HSE gives tetragonal lanthanum carbide a cell volume per atom of 16.9 Å^3/atom. Measurements on it find a volume of 16.95 Å³/atom (diffraction).
optB88-vdW predicts that α-trizinc diphosphide has a cell volume per atom of 18.9 Å^3/atom. Measurements on Zn3P2 (P42/nmc) find a volume of 18.59 Å³/atom (diffraction).
HSEsol gives Mn5Si3O12 garnet a cell volume per atom of 10.1 Å^3/atom. As measured, it has a volume of 10.40 Å³/atom (diffraction).
AM05 gives Pt2B (P6_3/mmc) a cell volume per atom of 12.5 Å^3/atom.
rev-vdW-DF2 predicts that cesium vanadium trioxide (Pbcm) has a cell volume per atom of 19.2 Å^3/atom. Experiment gives it a volume of 19.11 Å³/atom (diffraction).
r2SCAN-L predicts that orthorhombic silicon(IV) sulfide (Ibam) has a cell volume per atom of 25.9 Å^3/atom. In experiments on it, the volume is 24.96 Å³/atom (diffraction).
revPBE+D3 gives Tl2CeP2S7 (P21/c) (remark: D3 may have made this false; it relaxed far from the starting structure) a cell volume per atom of 25.6 Å^3/atom. Experimentally, Tl2CeP2S7 (P21/c) has a volume of 25.06 Å³/atom (175 K, diffraction).
r2SCAN+rVV10 predicts that ceria (ceric oxide) (Fm-3m) has a cell volume per atom of 13.3 Å^3/atom. As measured, it has a volume of 13.18 Å³/atom (298 K, diffraction).
B3LYP gives Cs2CdGe3Se8 (P212121) (remark: it relaxed far from the starting structure) a cell volume per atom of 38.4 Å^3/atom. As measured, Cs2CdGe3Se8 (P212121) has a volume of 31.10 Å³/atom (293 K, diffraction).
GGA-PBEsol gives RbY(TeO3)2 (Pnma) a cell volume per atom of 17.9 Å^3/atom. In experiments on it, the volume is 17.90 Å³/atom (298 K, diffraction).
BEEF-vdW predicts that diopside (CaMgSi2O6) (C2/c) has a cell volume per atom of 11.4 Å^3/atom. As measured, it has a volume of 10.98 Å³/atom (diffraction).
r2SCANh predicts that barium zinc diphosphate (P-1) has a cell volume per atom of 13.1 Å^3/atom. Experiment gives BaZnP2O7 (P-1) a volume of 13.01 Å³/atom (diffraction).
BEEF-vdW predicts that Ce3Pd3Bi4 (I-43d) has a cell volume per atom of 26.3 Å^3/atom.
MS2 predicts that D024 ZrPd3 has a cell volume per atom of 15.8 Å^3/atom. In experiments on it, the volume is 15.74 Å³/atom (diffraction).
MS2 predicts that spinel ZnSc2S4 has a cell volume per atom of 20.6 Å^3/atom.
LDA predicts that CrB-type ZrPd has a cell volume per atom of 18.1 Å^3/atom.